Crystal & Space group & Functional & Remark & Result & expt. \\
\hline
rhombohedral BeCs4As2 & R-3m & PBE & - & formation energy -0.4 eV/atom & - \\
cubic Laves phase LaAl2 & Fd-3m & PBEsol & - & formation energy -0.5 eV/atom & formation enthalpy -150.62 kJ/mol (298 K) \\
LiCaN & Cmcm & r2SCAN & - & formation energy -0.7 eV/atom & LiCaN (Pnma): formation enthalpy -217 kJ/mol, or -0.749 eV/atom (powder, high-temperature oxide melt drop solution calorimetry) \\
triclinic EuB2OF6 & P-1 & r2SCAN+rVV10 & the magnetic order is undecided & net magnetic moment 0.7 μB/atom & - \\
hexagonal Ga5IrBa5 & P-6m2 & r2SCAN & - & net magnetic moment 0.0 μB/atom & - \\
Rb2SnBr5Cl & I4mm & vdW-DF3-opt2 & - & volume 32 Å³/atom & - \\
BaFeBO4 & P31c & r2SCAN+U & - & theoretical least direct gap 3.12 eV & - \\
Pd3AgSn8 & Pm-3m & r2SCAN & - & formation energy -0.2 eV/atom & - \\
tetragonal Cu2LiAs2 & I4/mmm & r2SCAN+rVV10 & - & volume 16 Å³/atom & - \\
monoclinic Co2MnTaAs2 & P21/m & PBE & - & density 10.34 g/cm³; cohesive energy 5.00 eV/atom; states at Fermi level 0.25 per eV per atom & - \\
orthorhombic BaCs2Cl4 & Pnma & r2SCAN+rVV10 & - & volume 38 Å³/atom & - \\
cubic Al2Zr & Fd-3m & r2SCAN & - & volume 18 Å³/atom & - \\